Simulation summary

- Zn8S7Te (space group P3m1, no. 156), -1.2% uniaxial strain along [11-20]: PBEsol strain energy 0.908 meV/atom, uniaxial normal stress (compression negative) -1.091 GPa
- W2Se3Te, sheet: PBE0@PBE calculated energy band gap 2.53 eV
- CuCo2AlO4 (space group C2/m), at 12 GPa: PBEsol DOS within ~0.2 eV of EF 0.338 states/eV per atom
- ZnGeN2 (space group R3m, no. 160): PW91 volume 12.1 Å³/atom [observed: ZnGeN2 (Pna21): volume = 11.40 Å³/atom (diffraction)]
- InNbP2Br2 (space group P2/m, no. 10): vdW-DF-C09 volume 24.3 Å³/atom
- monoclinic KO3Cl, +2.25% shear strain between [100] and [010]: PBEsol (remark: without LO-TO splitting) ω_max(Γ) 937 cm-1 [observed: unstrained KO3Cl (P21/m): highest zone-centre phonon = 982 cm⁻¹ (Raman)]
- Ca2PdO3 (space group Immm, no. 71): LDA formation energy from the elements -2.58 eV per atom
- Co2NiCu (space group I4/mmm, no. 139): MACE-MPA-0 (machine-learned potential) lowest zone-centre optic mode frequency (negative when imaginary) 168.5 cm-1
- YNbCoAu (space group Amm2), +0.75% uniaxial strain along [001]: SevenNet-l3i5 (machine-learned potential) volume 19.2 Å³/atom
- YCu2InO4 (space group C2/m), on the lattice of ScCu2InO4: PBEsol effective mass of electrons 0.53 m₀
- ZnSiN2 (space group R-3m): PBE lattice parameter a 2.844 Å, lattice constant c 15.09 Å, ρ_calc 5.727 g/cc, average nearest-neighbour interatomic distance 2.003 Å, minimum first-shell coordination distance d_min of Si 1.928 Å, maximum first-shell bond length around silicon 1.928 Å
- InAl4GaN6 (space group P3m1, no. 156): LDA calculated direct band gap 1.544 eV
- EuNi4P2 (space group P42/mnm, no. 136): PBE+U magnetic moment per atom 1.00 μB per atom
- cubic CdTe: PBE calculated energy band gap 0.58 eV [observed: band gap = 1.44 eV (298 K)]
- Mn6Mg2CN (space group P4/mmm, no. 123): PBE magnetic moment per atom 0.99 μB per atom
- Nb2O5 (space group Pmmn, no. 59), +2.25% biaxial strain in the (010) plane, other dimensions held: LDA effective mass of electrons 0.62 m₀ [observed: unstrained Nb2O5 (phase not stated): electron mass = 3 m_e (density-of-states)]
- CuFeSe2 (space group P-42m): PW91 (remark: not the ground state; doubtful: it includes the strain energy of another functional's geometry) energy difference ΔE with respect to the R-3m phase -77.89 meV/atom
- Ti4Nb2CN5 (space group P-3m1, no. 164): MACE-MPA-0 (machine-learned potential) single-crystal elastic constant C44 153.7 GPa, Poisson's ratio νH in the Hill approximation 0.237, longitudinal acoustic velocity (polycrystalline average) 9.120 km s⁻¹, polycrystalline shear wave velocity 5.354 km s⁻¹, Debye temperature (elastic) 819.2 K
- ScIn3N4 (space group Pm-3m): PBEsol isotropic shear modulus μ (Hill approximation) 105.9 GPa, E_VRH 263.9 GPa, single-crystal elastic constant C11 284.8 GPa, single-crystal elastic constant C12 117.1 GPa, single-crystal elastic constant C44 123.9 GPa
- In3Ga2AlN6 (space group P3m1), +3% uniaxial strain along [11-20], other dimensions held: GFN1-xTB (tight binding) strain energy 5.236 meV/atom, uniaxial normal stress (compression negative) 3.775 GPa
- MgNiSc4O8 (space group F-43m, no. 216): PBEsol (remark: doubtful) DOS within ~0.4 eV of EF 0.249 states/eV per atom, spin polarization ratio near the Fermi energy -99.97 %
- Cd3SeTe2 (space group P3m1, no. 156): bond-order (force field) lowest zone-centre optic mode frequency (negative when imaginary) 41.09 cm-1
- Al7P4As3 (space group Cm, no. 8): GFN1-xTB (tight binding) (remark: without LO-TO splitting) ω_max(Γ) 411 cm-1
- ScGe2SbS5 (space group P3m1, no. 156): LDA direction-averaged hole mass mh (harmonic mean) 1.217 m₀
- Ca2Cr15Ga2 (space group R-3m): PBE magnetic moment per atom 0.00 μB per atom
- ScH2Cl (space group P6/mmm): r2SCAN DOS within ~0.2 eV of EF 0.063 states/eV per atom
- Pb2ZrHfO6 (space group Fm-3m): PBEsol formation energy from the elements -2.51 eV per atom
- NbVO4 (space group P2/m, no. 10): PBE (remark: not the ground state) ρ_calc 5.159 g/cc, average nearest-neighbour interatomic distance 1.998 Å, lattice parameter a 4.726 Å, cell length b 2.995 Å, lattice constant c 4.727 Å, lattice angle β of the conventional cell 90.97 degrees
- GaAl7N8 (space group Pmm2, no. 25): PBE calculated energy band gap 3.24 eV
- VS2, sheet: BLYP electron affinity χ 5.63 eV
- TeMoO6, sheet, +3% biaxial strain in its plane: PBEsol strain energy 13.50 meV/atom, mean in-plane stress (σxx + σyy)/2 (negative in compression) 3.981 N/m, DOS within ~0.2 eV of EF 0.158 states/eV per atom
- Li2BiSbO6 (space group R3, no. 146), +1.6% biaxial strain in the (0001) plane: PBEsol (remark: doubtful) direction-averaged hole mass mh (harmonic mean) 3.354 m₀